Calculated properties

Task: estimate the r2SCAN result for Al$_2$WTi$_4$C$_3$ [R3m].
Answer: cell parameter a 3.045 Å and c-axis length 48.30 Å

Task: estimate the r2SCAN result for Sr substituting for Y (next to 7 Pd) in Y4Pd3Cu [Pmm2] (1 in 16).
Answer: cell parameter a 3.794 Å, unit-cell parameter b 4.502 Å, c-axis length 10.52 Å, average distance from the dopant site to its 7 nearest neighbors 3.114 Å and relative change in volume per atom 1.185 %

Q: What does r2SCAN give for MgLu3Rh3Zn2 [Amm2]?
A: The cell parameter a is 3.845 Å, the unit-cell parameter b is 12.26 Å, the c-axis length is 7.056 Å, the crystallographic density D$_x$ is 9.872 g/cm³, the mean nearest-neighbour (NN) spacing is 2.687 Å and the mean nearest-neighbour (NN) distance of zinc for a coordination number of 12 is 2.948 Å.

Task: estimate the r2SCAN result for Pt$_\text{Cu}$ in L12 Cu$_3$Au (1 in 24).
Answer: cell parameter a 3.749 Å, average distance from the dopant site to its 12 nearest neighbors 2.687 Å and relative change in volume per atom 0.973 %

Task: estimate the PBEsol result for Al$_3$Co$_4$Hf [P4/mmm].
Answer: cell parameter a 4.104 Å and c-axis length 5.826 Å

Q: What does r2SCAN give for Pd$_\text{Ru}$ in AlIrRuZr [F$\bar{4}$3m] (1 in 8)?
A: The cell parameter a is 6.296 Å, the average distance from the dopant site to its 8 nearest neighbors is 2.742 Å and the relative change in volume per atom is 0.584 %.

Q: What does r2SCAN give for Ga$_\text{Si}$ in Co$_7$Y$_3$Si$_2$ [C2/m] (1 in 6)?
A: The cell parameter a is 8.879 Å, the unit-cell parameter b is 5.127 Å, the c-axis length is 8.263 Å, the average distance from the dopant site to its 6 nearest neighbors is 2.424 Å and the relative change in volume per atom is 0.717 %.

Task: estimate the PBEsol result for Mn substituting for Si (site 4 of 5) in Si5CGe4 [Cm] (1 in 20).
Answer: cell parameter a 19.74 Å, unit-cell parameter b 3.673 Å, c-axis length 5.276 Å, average distance from the dopant site to its 4 nearest neighbors 2.301 Å and relative change in volume per atom -1.351 %

Q: What does r2SCAN give for Ga$_2$ZrMg [P4/mmm]?
A: The cell parameter a is 4.221 Å and the c-axis length is 4.000 Å.

Task: estimate the r2SCAN result for Cu$_\text{Mg}$ in Zr$_2$MgN$_3$ [Pnma] (1 in 8).
Answer: cell parameter a 6.416 Å, unit-cell parameter b 4.529 Å, c-axis length 9.578 Å, average distance from the dopant site to its 6 nearest neighbors 2.384 Å and relative change in volume per atom 0.216 %

Q: What does r2SCAN give for Ge$_\text{Sb}$ (site 4 of 4) in GaIn$_5$As$_2$Sb$_4$ [Pm] (1 in 8)?
A: The cell parameter a is 7.075 Å, the unit-cell parameter b is 4.060 Å, the c-axis length is 10.58 Å, the average distance from the dopant site to its 6 nearest neighbors is 2.903 Å and the relative change in volume per atom is -1.543 %.

Task: estimate the r2SCAN result for In$_\text{Sn}$ (site 1 of 2) in Sn$_6$Rh$_4$La [I$\bar{4}$2m] (1 in 18).
Answer: cell parameter a 7.016 Å, c-axis length 9.638 Å, average distance from the dopant site to its 4 nearest neighbors 2.723 Å and relative change in volume per atom -0.052 %

Q: What does r2SCAN give for InNbTi$_2$ [Cmcm]?
A: The cell parameter a is 6.249 Å, the unit-cell parameter b is 9.725 Å, the c-axis length is 4.764 Å, the crystallographic density D$_x$ is 6.962 g/cm³, the mean nearest-neighbour (NN) spacing is 2.767 Å and the minimum atomic pair distance r$_{min}$ is 2.743 Å.

Task: estimate the r2SCAN result for AgRbI$_2$ [I$\bar{4}$m2].
Answer: cell parameter a 4.546 Å and c-axis length 15.25 Å

Q: What does r2SCAN give for SnInAu [P6$_3$mc]?
A: The cell parameter a is 4.524 Å and the c-axis length is 8.229 Å.

Task: estimate the r2SCAN+D3(BJ) result for As$_\text{P}$ in POF [P2$_1$] (1 in 12).
Answer: cell parameter a 4.584 Å, unit-cell parameter b 4.335 Å, c-axis length 4.932 Å and relative change in volume per atom 0.532 %

Q: What does r2SCAN give for K₂NaCdF₆ [I4/m]?
A: The cell parameter a is 5.984 Å and the c-axis length is 8.731 Å.

Q: What does PBEsol give for RhCo8 [I4/mmm]?
A: The cell parameter a is 7.464 Å and the c-axis length is 3.507 Å.

Task: estimate the r2SCAN result for Sn$_2$Ga$_3$FeSc$_3$ [P$\bar{6}$2m].
Answer: cell parameter a 6.994 Å, c-axis length 4.069 Å, crystallographic density D$_x$ 6.139 g/cm³, mean nearest-neighbour (NN) spacing 2.614 Å and minimum atomic pair distance r$_{min}$ 2.550 Å

Q: What does HSE06 give for Se substituting for W in ZnWO4 [P2/c] (1 in 4)?
A: The cell parameter a is 4.675 Å, the unit-cell parameter b is 5.689 Å, the c-axis length is 4.868 Å, the average distance from the dopant site to its 6 nearest neighbors is 1.820 Å and the relative change in volume per atom is -2.325 %.

Q: What does r2SCAN give for h-lithium manganese borate (remark: not the ground state)?
A: The cell parameter a is 8.152 Å and the c-axis length is 3.135 Å.
In experiments on it, a = 8.172, c = 3.147 Å (diffraction).

Q: What does r2SCAN give for OsTiHf$_2$ [P4/mmm]?
A: The cell parameter a is 3.225 Å, the c-axis length is 7.080 Å, the crystallographic density D$_x$ is 13.42 g/cm³, the mean nearest-neighbour (NN) spacing is 2.843 Å and the mean nearest-neighbour (NN) distance of osmium for a coordination number of 8 is 2.796 Å.

Q: What does r2SCAN give for Sr$_\text{La}$ in Hf$_2$CuLaN$_4$ [Cmcm] (1 in 6)?
A: The cell parameter a is 3.301 Å, the unit-cell parameter b is 10.98 Å, the c-axis length is 11.19 Å, the average distance from the dopant site to its 2 nearest neighbors is 2.481 Å and the relative change in volume per atom is -0.036 %.

Task: estimate the r2SCAN result for Li$_\text{Pt}$ in L12 AgPt$_3$ (4.17% Li).
Answer: cell parameter a 3.962 Å, average distance from the dopant site to its 12 nearest neighbors 2.776 Å and relative change in volume per atom -0.386 %